DFT results

- ZnCdSSe (R3m, no. 160): PBEsol bulk modulus B0 63 GPa
- CuAgCoMo (F4̄3m, no. 216): PBE net magnetic moment μ 0.23 μB/atom
- zinc silicon nitride (R3̄m, no. 166): PET-OMat-S (machine-learned potential) G_VRH 77.53 GPa, E_VRH 208.2 GPa, elastic constant C11 482.4 GPa, elastic constant C12 140.7 GPa, elastic constant C13 98.93 GPa, elastic constant C33 370.7 GPa
- MoRu (R3̄m, no. 166), keeping the RuNi lattice: PBEsol mean NN distance 2.557 Å, average distance from the Mo site to its 12 nearest neighbors 2.572 Å
- Ge₃Si (P4̄m2, no. 115), under biaxial strain of -3% in the (001) plane: r2SCAN lattice parameter along the a axis 3.849 Å, c lattice constant 5.719 Å, theoretical density 4.821 g/cc, mean NN distance 2.388 Å, shortest Ge nearest-neighbour distance 2.378 Å, distance from Ge to its farthest first-shell neighbor 2.417 Å
- InAl3Sb2As2 (P-4m2): PBEsol bulk modulus B0 58 GPa
- HgMgS₂ (P4̄m2, no. 115): PET-OMAD-S (machine-learned potential) volume 23.8 Å^3/atom
- zinc blende carborundum, uniaxial strain ∥ [110]: +2.4%, transverse dimensions constant: GFN1-xTB (tight binding) hole effective mass (harmonic mean over directions) 0.730 m_e, strain energy 8.071 meV atom⁻¹, stress along the uniaxial loading direction (positive for tension) 9.379 GPa; vs lab value: unstrained SiC (3C, F-43m): hole mass = 0.45 m_e
- Al₂CuAg (P4/mmm, no. 123): PBEsol volume 14.7 Å^3/atom
- AlPt (Pm-3m), on the lattice of ScPt: WC DOS within ~0.2 eV of EF 0.379 states/eV per atom
- InBP₂ (P3m1, no. 156): PBEsol volume 17.7 Å^3/atom
- tetragonal titanium(II) hydride, at 12 GPa: r2SCAN+rVV10 volume 6.6 Å^3/atom; vs lab value: TiH2 (I4/mmm) at ambient pressure: volume = 7.25 Å³/atom (diffraction)